SevenNet-0 (machine-learned potential) run on InGa3P4 (Amm2), on the lattice of InGa3As4 (remark: without LO-TO splitting) finished: highest-frequency Γ mode without LO–TO splitting = 297 cm^-1
LDA run on Mo2SSe2Te (P3m1), ε_biax = -0.8% in the (0001) plane finished: volume per atom = 20 Å3/atom
PET-OMat-S (machine-learned potential) run on CoNiAl4 (R-3m) finished: lowest optical-branch frequency at the BZ center (negative for an imaginary mode) = 122.8 cm^-1
PET-OMAD-S (machine-learned potential) run on HfTiGe2 (Cmmm) finished: volume per atom = 17 Å3/atom
r²SCAN run on Si2CGe (I-42d), ε_biax = +1% in the (001) plane (remark: without LO-TO splitting) finished: highest-frequency Γ mode without LO–TO splitting = 693 cm^-1
PET-OMat-S (machine-learned potential) run on hafnium zirconium titanium nitride HfZrTi3N5 (Imm2) finished: bulk modulus K = 254 GPa
r2SCAN+D3(BJ) run on AsTe (Fm-3m) finished: N(E) within ~0.2 eV of E_F = 0.482 states/eV per atom, mean Fermi speed = 15.67 10⁵ m/s
PBEsol run on strontium zirconium tin oxide Sr3Zr2SnO9 (P4/mmm) finished: calculated energy band gap = 3.0 eV
MACE-MPA-0 (machine-learned potential) run on magnesium cadmium tin oxide MgCdSn2O6 (Pmn21), ε_biax = -1.5% in the (001) plane finished: volume per atom = 12 Å3/atom
SevenNet-l3i5+D3(BJ) (machine-learned potential) run on BiScO3 (Pm-3m) finished: E − E(P3m1) = 164.5 meV/atom
PBE run on LuAP (R3c) finished: cell length a = 5.235 Å, cell parameter along the c axis = 13.04 Å, density ρ = 8.049 g/cc, mean nearest-neighbor separation = 1.949 Å; vs lab value: LuAlO3 (perovskite, Pnma): density 8.34 g/cm³ (single crystal)
PBE run on InBP2 (P3m1) finished: N(E) within ~0.2 eV of E_F = 0.104 states/eV per atom, Voigt–Reuss–Hill shear modulus = 42.52 GPa, Hill Young's modulus E_H = 108.4 GPa, C11 = 117.7 GPa, C12 = 47.42 GPa, C13 = 45.08 GPa
SevenNet-l3i5+D3(BJ) (machine-learned potential) run on Mo4SSe6Te (Pm), +4.5% uniaxial deformation along [010] finished: volume per atom = 21 Å3/atom
PBEsol run on HfZrGe2O8 (Amm2), at the lattice parameters of HfZrTi2O8 finished: direction-averaged hole mass m_h (harmonic mean) = 2.043 m_0
PBE run on calcium chromium sulfide CaCr4S8 (R-3m), FM ordering finished: highest spin magnetic moment among all atomic sites = 2.689 μ_B
PBE run on TiNb3C2N2 (P-6m2) finished: N(E) within ~0.2 eV of E_F = 0.434 states/eV per atom, Voigt–Reuss–Hill shear modulus = 123.7 GPa, Hill Young's modulus E_H = 324.9 GPa, C11 = 535.9 GPa, C12 = 172.7 GPa, C13 = 152.0 GPa
LDA run on tantalum disulfide (Pa-3) finished: N(E) within ~0.4 eV of E_F = 0.822 states/eV per atom
SevenNet-l3i5 (machine-learned potential) run on CuGaS2 (R-3m), -1.5% biaxial strain in the (0001) plane finished: volume per atom = 16 Å3/atom; vs lab value: unstrained CuGaS2 (I-42d): volume 18.72 Å³/atom (diffraction)
PBEsol run on NbMoN2 (P-3m1) finished: volume per atom = 10 Å3/atom
BLYP run on ruthenium iridium oxide Ru3IrO8 (C2/m), ε_biax = -0.75% in the (001) plane finished: N(E) within ~0.4 eV of E_F = 0.602 states/eV per atom, energy relative to the unstrained structure = 1.143 meV/atom, mean biaxial stress (tension positive) = -2.171 GPa
r²SCAN run on rock-salt gallium arsenide finished: formation energy = 0.0 eV per atom; vs lab value: GaAs (F-43m): formation enthalpy -71 kJ/mol (298 K)
PBEsol run on indium gallium nitride InGaN2 (P63mc), under 8 GPa finished: cell length a = 3.239 Å, cell parameter along the c axis = 10.53 Å, density ρ = 7.380 g/cc, mean nearest-neighbor separation = 1.953 Å, shortest center-to-vertex distance in the Ga coordination polyhedron = 1.857 Å, distance from gallium to the furthest atom in its first coordination sphere = 2.019 Å
vdW-DF-C09 run on 4H-zinc sulfide finished: formation energy = -0.9 eV per atom; vs lab value: ZnS (F-43m): formation enthalpy -205.98 kJ/mol (298 K, more stable of two crystalline forms)
HSE06@PBE run on SrAl2ZrO6 (R32) finished: calculated energy band gap = 5.5 eV
PBE run on Sr3Cr2Ge2 (Pbcm) finished: cell length a = 6.349 Å, unit cell dimension b = 8.710 Å, cell parameter along the c axis = 14.07 Å
PBEsol run on barium triselenide (P-421m) finished: lowest optical-branch frequency at the BZ center (negative for an imaginary mode) = 59.13 cm^-1
PBE run on barium zirconium titanium oxide Ba2ZrTiO6 (Fm-3m) finished: calculated energy band gap = 2.3 eV; vs lab value: Ba2ZrTiO6 (alloy, Pm-3m): band gap 3.3 eV (diffuse reflectance)
r²SCAN run on spinel MnIn2O4 (remark: doubtful: it includes the strain energy of another functional's geometry) finished: formation energy = -1.9 eV per atom
PBE run on potassium tantalum vanadium oxide K3TaV2O9 (P4/mmm) (remark: doubtful: it includes the strain energy of another functional's geometry) finished: formation energy = -2.3 eV per atom
PBEsol run on Co4InGa (P-6m2) finished: magnetization M = 0.6 μ_B/atom
PBE0@PBE run on tantalum pentoxide (Pmm2), +1.6% uniaxial deformation along [010] finished: calculated energy band gap = 4.4 eV; vs lab value: Ta2O5 (phase not stated): band gap 4.0 eV (n-type)
rVV10 run on WMoS2Te2 (P-6m2) (remark: doubtful) finished: Voigt–Reuss–Hill shear modulus = 20.55 GPa, Hill Young's modulus E_H = 53.84 GPa, C11 = 107.4 GPa, C12 = 67.87 GPa, C13 = 16.39 GPa, C33 = 56.13 GPa